Calculated properties

compound, symmetry, system, theory, remark, result, measured
CuTiW, P4/nmm, (001) surface, the study of adsorption in HSE06+D4 (starting from r²SCAN's structures), -, "H* adsorption energy ΔE_ads (hybrid DFT, HSE06+D4) -0.96 eV; N* adsorption energy ΔE_ads (hybrid DFT, HSE06+D4) -4.13 eV; ΔE_H* − ΔE_N* at the HSE06-D4 level 3.16 eV", -
chalcopyrite silver aluminum ditelluride, -, -, r²SCAN with spin-orbit coupling, -, valley splitting Δv of the valence band edge at the r²SCAN level 0.000 meV, -
As₃STh₄, P2/c, (121) surface, r²SCAN, -, surface energy σ 0.87 J/m2, -
Ga2(SO4)(TeO3)(OH)2, P21/m, -, r²SCAN+D4, -, shear modulus of elasticity 30 GPa; Young's modulus 78 GPa, -
AsB₂Ir₅Mg₂, P4/mbm, (110) surface, r²SCAN, -, work function Φ 4.65 eV, -
double perovskite Ca₂FeO₆W, P2₁/c, -, r²SCAN+U, -, cell volume per atom 11.8 Å3/atom, -
Ce₂(CN₂)₃ (cerium(III) carbodiimide), C2/m, -, r²SCAN+rVV10, -, ΔEf -0.90 eV atom⁻¹, -
F₆Mn₂Sr, Pnma, (010) surface, r²SCAN+U, -, surface energy σ 0.65 J/m2, -
BiIn₂Te₃, Immm, (105) surface, RPBE, -, work function Φ 4.30 eV, -
NbRu2Zn, P4/mmm, (001) surface, "RPA, on RPBE's structures", -, ΔE_H* (RPA) -0.50 eV, -
Co4Ga3Sn, R-3m, -, r²SCAN, -, ρ_calc 9.29 g cm⁻³; energy above the convex hull of competing phases 96 meV per atom; cohesive energy (E_coh) 3.88 eV atom⁻¹; density of states at the Fermi level 0.28 per eV per atom, -
hcp lutecium, -, -, r²SCAN+rVV10, -, shear modulus of elasticity 37 GPa; Young's modulus 89 GPa, "shear modulus = 27.2 GPa (hcp, 300 K), Young's modulus = 68.6 GPa"
Bi₄Na₅Sn, P4/mmm, -, r²SCAN+rVV10, -, computed bandgap energy 0.00 eV, -
α-cadmium diphosphide, -, -, HSE06, -, computed smallest valence-to-conduction band separation at the same k-point 2.42 eV; computed Eg (with SOC) 2.11 eV, "CdP2 (P43212): band gap = 2.02 eV (single crystal, 293 K)"
Ag₃BiSe₄, C2/m, -, RPBE, relaxed again to a volume 9% larger than its try's, DFT-RPBE adsorption energy E_ads of H -0.062 eV; ΔE_CO* (RPBE) 0.02 eV; difference in adsorption energy (H minus CO) calculated with the RPBE functional -0.08 eV, -
Ge₂RhZr₂, C2/m, -, r²SCAN, -, net magnetization 0.00 Bohr magnetons per atom, -
Hf6N, P-31m, dilute Fe solute, r²SCAN, -, enthalpy of solution of Fe 1.56 eV; enthalpy of dissolution per Fe atom at saturation 1.95 eV; relaxation volume of the Fe solute -8.0 Å^3, -
Ga7Sn8RuF40, P-1, -, r²SCAN, -, cell volume per atom 14.0 Å3/atom, -
CsCuNd₂Se₄, Cmcm, -, HSE06, 4f levels left out, computed smallest valence-to-conduction band separation at the same k-point 1.74 eV; computed Eg (with SOC) 1.62 eV, -
Mn₃O₆W, R-3, (11-20) surface, r²SCAN, -, energy change upon CO adsorption on a metal or metalloid ion -0.71 eV, -
ordered Ga₀.₂₅Al₀.₇₅N, Pm, (010) surface, r²SCAN, -, surface energy σ 2.37 J/m2, -
Al₃Sc₂V, R-3m, -, PBEsol, the magnetic order is undecided, net magnetization 0.17 Bohr magnetons per atom, -
cubic Laves phase lanthanum dialuminide, -, -, r²SCAN, -, shear modulus of elasticity 48 GPa; Young's modulus 118 GPa, -
Hf₃Li₄S₈, R-3m, -, r²SCAN+rVV10, -, "energy of the next band above the CBM at the same k-point, relative to the CBM 0.00 eV; minimum splitting between the top two valence bands near the VBM 0.41 eV; minimum eigenvalue of the hole effective-mass tensor 1.05 m_e; largest principal effective mass of holes 1.15 m_e; absolute VBM offset between spin channels 0.00 eV; splitting between the top two valence bands at the VBM 0.76 eV", -
Hf₃Mg, Pm-3m, (221) surface, r²SCAN, -, surface energy σ 1.88 J/m2, -
O₈Rb₃ScV₂, P-3m1, -, r²SCAN+rVV10, -, net magnetization 0.00 Bohr magnetons per atom, -
CdMn16Cr7O32, P1, -, HSE06, -, computed bandgap energy 2.33 eV, -
Tm4ZrN5, I4/m, -, r²SCAN, -, shear modulus of elasticity 157 GPa; Young's modulus 375 GPa, -
Mn6Fe7, R-3m, (20-25) surface, r²SCAN, -, work function Φ 4.04 eV, -
BCu₂InS₄, I-4, neutral Va_{S} defect, r²SCAN, -, change in net spin moment caused by a single vacancy 0.00 μB, -
Cr₈Fe₃MgO₁₆, P-4m2, -, HSE06, the magnetic order is undecided, net magnetization 0.00 Bohr magnetons per atom, -
TaNb7, I4/mmm, -, r²SCAN, -, net magnetization 0.00 Bohr magnetons per atom, -